Simulation summary

Formula  Symmetry  System  Functional  Atomic volume [Å3/atom]  measured
eta-Nb₃Ni₂Si  -  -  PBEsol  14.2  -
C15 YFe₂  Fd-3m  -  BEEF-vdW  16.6  -
x-Ca₂SiO₄  -  -  r²SCAN  14.2  volume = 14.02 Å³/atom (298 K, diffraction)
hexagonal Gd1 In1 Rh1  P-62m  -  r²SCAN  21.4  volume = 21.29 Å³/atom (diffraction)
monoclinic Ca2 Pt2 Sn1  C2/c  -  r²SCAN+rVV10  22.3  -
cubic Ag7 Pd1  Fm-3m  -  r²SCAN+rVV10  16.6  -
tetragonal Ba1 Bi1 K1 O4  I4mm  -  r²SCAN+rVV10  16.9  -
tetragonal Ca2 Ge1 La1 N1  P4/mmm  -  r²SCAN  23.1  -
hexagonal Fe1 Sb2 Y6  P-62m  -  r²SCAN  27.6  volume = 26.85 Å³/atom (diffraction)
cubic CdTe  -  spin-unpolarized  r²SCAN+rVV10  34.6  CdTe (F-43m): volume = 34.01 Å³/atom (diffraction)
tetragonal S4 Si1 Y5  I4/m  -  r²SCAN+rVV10  21.8  -
TiNiAs  Pnma  -  r²SCAN  13.6  -
tetragonal Ag3 Mg4 Tl1  P4/mmm  -  r²SCAN  19.5  -
tetragonal ordered Mg₀.₅Hg₀.₃₇₅Cd₀.₁₂₅SiP₂  I-4  -  r²SCANh  20.9  -
rhombohedral Cu1 Ge1 P1 S1  R3m  -  r²SCAN  18.7  -
cubic Hg12 Sn1  Im-3  -  r²SCAN+rVV10  24.8  -
hexagonal Au1 La1 O2  P6₃/mmc  -  HSE06  19.3  -
hexagonal Fe2 Mn3 Si3  P6₃/mcm  -  r²SCAN  12.2  -
hexagonal Ge3 Sc5  P6₃/mcm  -  r²SCAN+rVV10  19.9  -
tetragonal Ge1 Mn1 Zn1  P4/nmm  -  r²SCAN  15.5  -
monoclinic Ag1 In1 Mg2 Se4  Cm  -  r²SCAN+rVV10  26.7  -
cubic Np3 Te4  I-43d  -  r²SCAN+rVV10  30.1  volume = 29.71 Å³/atom (diffraction)
orthorhombic Nb1 Os3 Ta4  Pmmm  -  r²SCAN  16.3  -
orthorhombic Ag1 B1 Hg2 S4  Pmn2₁  -  HSE06  20.9  -